Simulation summary

With vdW-DF-cx, we obtain for γ-TaNO (uniaxial ε_[001] = -4.5%, ε⊥ = 0) a theoretical smallest direct gap of 2.402 eV. As measured, unstrained TaNO (C2/m) has a smallest direct gap of 2.59 eV (powder, optical).
Calculations on InGa2AlSb4 (space group Amm2) with r²SCAN yield an electron effective mass of 0.04 m_e.
With PET-OMat-S (machine-learned potential), we obtain for WRu3Al2 (space group P4/mmm) (+2% biaxial strain in the (100) plane) a half-trace of the in-plane stress tensor (compression negative) of 6.318 GPa.
With r2SCAN0, we obtain for BaLaScHfO6 (space group R3) a theoretical bandgap of 7.01 eV.
Calculations on LuSeF (space group P4/nmm) with GGA-PBEsol (remark: doubtful) yield a relative permittivity εr (electronic contribution, averaged over directions) of 7.226 and a directionally averaged long-wavelength refractive index of 2.688.
With r²SCAN, we obtain for FeCo2Pb (space group Fm-3m) (remark: without LO-TO splitting) a top zone-centre optical mode of 199 cm⁻¹.
With HSE, we obtain for Ba3Se2Te (space group P-3m1) (keeping the Pb3Se2Te lattice) a theoretical bandgap of 1.75 eV.
With r2SCAN+D3(BJ), we obtain for Na2YScSe2S2 (space group P2/m) a hole eff. mass (directional harmonic avg.) of 0.490 m_e.